Formula & Space group & Case & Method & Remark & Cell volume per atom [Å³ per atom] & measured \\
\hline
TlAlPAs & R3m, #160 & - & SG4 & - & 24.7 & - \\
ScCo$_{3}$Al$_{4}$ & Im-3m, #229 & - & LDA & - & 12.6 & - \\
Nb$_{3}$Ru & Fm-3m, #225 & - & PBEsol & - & 16.3 & - \\
Rb$_{2}$InScS$_{4}$ & P-3m1, #164 & - & vdW-DF-cx & - & 24.4 & - \\
BeCdSe$_{2}$ & P-4m2, #115 & +1% biaxial strain parallel to (001) & PBEsol & - & 22.2 & - \\
copper tantalum nitride & P4/mmm, #123 & - & PET-OMat-S (machine-learned potential) & - & 10.2 & CuTaN2 (R-3m): volume = 12.38 Å³/atom (293 K, diffraction) \\
Y$_{2}$RuZn & P4/mmm, #123 & - & r2SCAN & - & 21.2 & - \\
BaMg$_{2}$Cu & R3m, #160 & - & MACE-MPA-0 (machine-learned potential) & - & 29.9 & - \\
In$_{4}$AsN$_{2}$P & Cm, #8 & - & PET-MAD-S 1.6 (machine-learned potential) & - & 20.7 & - \\
ordered Cd$_{0.25}$Zn$_{0.75}$Se$_{0.25}$Te$_{0.5}$S$_{0.25}$ & Pm, #6 & - & r2SCAN+SOC & - & 26.2 & - \\
AgHg$_{2}$GaSe$_{4}$ & I-42m, #121 & - & BEEF-vdW & - & 29.1 & - \\
elemental gallium & Cmcm, #63 & - & PET-OMat-S (machine-learned potential) & doubtful: it relaxed to a cell whose proportions differ from the given one's by over 8% & 19.3 & volume = 18.68 Å³/atom (257 K, diffraction) \\
MgSc$_{2}$ZrN$_{4}$ & I-42m, #121 & - & MACE-MPA-0 (machine-learned potential) & - & 14.7 & - \\
ScAlRh2 & Fm-3m & - & r2SCAN & - & 14.8 & - \\
zinc-blende CdTe & F-43m & at 1 GPa & PBEsol & - & 33.5 & CdTe (F-43m) at ambient pressure: volume = 34.01 Å³/atom (diffraction) \\
Ti$_{5}$In & P-62m, #189 & -0.5% biaxial strain parallel to (0001) & HSE06 & - & 17.6 & - \\
TiVN & P4/nmm, #129 & - & r2SCAN & - & 11.0 & - \\
AuIn$_{2}$SnBi & P3m1, #156 & - & PBEsol & - & 26.7 & - \\
NiZnGe & Imma, #74 & - & PBEsol & - & 14.7 & - \\
Bi2Sb4As3Se3 & P-1 & - & MACE-MPA-0 (machine-learned potential) & - & 27.3 & - \\
ordered Mg$_{0.5}$Cd$_{0.5}$S$_{0.5}$Se$_{0.5}$ & R3m, #160 & - & HSE06 & - & 25.8 & - \\
dimanganese nitride & P6$_{3}$/mmc, #194 & P = 2 GPa & LDA & - & 8.2 & - \\
Pb$_{3}$ZnSeTe$_{3}$ & Amm2, #38 & - & HSE06 & - & 33.0 & - \\
beta-LiAl & Fd-3m & +1.5% biaxial strain in the (110) plane & BLYP & - & 17.0 & - \\
NaLi2BrI2 & I4/mmm & - & r2SCAN+D3(BJ) & - & 26.2 & - \\
BiInO$_{2}$S & P4mm, #99 & - & PBEsol & - & 18.1 & - \\
ScZnCoGa & F-43m & - & r2SCAN & - & 14.3 & - \\
Al$_{3}$NPAs & P3m1, #156 & +1% axial strain in the [1-100] direction & r2SCAN & - & 17.7 & - \\
MnZn$_{3}$Te$_{4}$ & P-42m, #111 & +1.6% biaxial strain parallel to (110) & PET-OMat-S+D3(BJ) (machine-learned potential) & - & 29.2 & - \\
NbAuLi & Cmme, #67 & - & SG4 & - & 16.5 & - \\
K2CaCdSb2 & P-4m2 & - & r2SCAN & - & 34.8 & - \\
barium selenate & I4$_{1}$/amd, #141 & - & PET-OMAD-S (machine-learned potential) & - & 17.6 & BaSeO4 (Pnma): volume = 15.65 Å³/atom (diffraction) \\